Computed values

formula, symmetry, system, theory, remark, result, measured
GaBPSb, P3m1, +1.6% biaxial strain in the (10-10) plane, PBEsol+D3(BJ), -, E_strained − E_unstrained 6.551 meV atom⁻¹; direction-averaged in-plane stress σ_ip (positive for tension) 3.562 GPa, -
Al, Fm-3m, -, GGA-PBE, -, elastic stiffness coefficient c44 37.71 GPa; Poisson's ratio (Voigt–Reuss–Hill average) 0.317; longitudinal sound speed in the polycrystalline material 6.783 km s⁻¹; transverse sound velocity v_t of the polycrystalline aggregate 3.513 km s⁻¹; Debye temperature (elastic) 459.3 K, "C44 = 28 GPa (fcc, single crystal, 300 K, literature measurements), Poisson's ratio = 0.345 (fcc), longitudinal speed of sound = 6350 m/s, or 6.35 km/s (ultrasonic), transverse speed of sound = 3.04 km/s (polycrystal, 295 K), Debye temperature = 426 K (calorimetric, limit T to 0 K)"
Pb3HfZr2O9, Cmmm, -, GGA-PBE, doubtful, electron band mass 0.29 mₑ, -
GaAl3O6, #148, -3% uniaxial deformation along [0001], GGA-PBEsol, -, cell parameter a 4.871 Å; unit-cell parameter c 13.49 Å; density ρ 4.434 g/cm3; average distance from each atom to its closest neighbor 1.857 Å; minimum first-shell distance around O 1.835 Å; maximum first-shell O–neighbour separation r_max 2.021 Å, -
BeCd3S2Se2, P3m1, -0.5% biaxial strain in the (11-20) plane, GLLB-SC, -, m_h* (harmonic average over directions) 0.473 mₑ, -
CdMnSSe, #8, -1% isotropic strain within the (001) plane, optB88-vdW, -, atomic volume 25.5 Å^3/atom, -
Si4GeSn3, Cm, -2% uniaxial strain along [100], r²SCAN, -, atomic volume 25.2 Å^3/atom, -
YAlN2, #166, -, LDA, -, bulk modulus B_0 205 GPa, -
Ag2Zr2CrF14, C2, -, PBE+U, -, E_form -3.17 eV atom⁻¹, -
Ge4C, #119, -, GGA-PBE, -, DOS within ~0.2 eV of E_F 0.094 states/eV per atom, -
Ge3Si, #156, +1.5% isotropic strain within the (0001) plane, LDA, without LO-TO splitting, highest Γ-point phonon frequency 398 cm^-1, -
clinoenstatite-type magnesium metagermanate, -, under 1.5 GPa, GGA-PBE, -, atomic volume 11.2 Å^3/atom, "MgGeO3 (C2/c) at ambient pressure: volume = 10.88 Å³/atom (293 K, diffraction)"
AgCuAl2, Imm2, -, GGA-PBE, -, DOS within ~0.2 eV of E_F 0.256 states/eV per atom; Fermi velocity averaged over the Fermi surface 9.076 10⁵ m/s; polarization-averaged intraband plasma energy 6.622 eV; direction-averaged ρλ 11.96 10⁻¹⁶ Ω m², -
CaZn2Sb2, #164, under 2 GPa, SCAN, doubtful, DOS within ~0.2 eV of E_F 0.032 states/eV per atom, -
K3Cu3As2, R-3m, "+3% biaxial strain in the (0001) plane, other dimensions held", GGA-PBE, -, m_h* (harmonic average over directions) 0.869 mₑ; E_strained − E_unstrained 6.057 meV atom⁻¹; direction-averaged in-plane stress σ_ip (positive for tension) 1.270 GPa, -
BaPbSn2O6, #38, -, GGA-PBE, -, m_h* (harmonic average over directions) 1.574 mₑ, -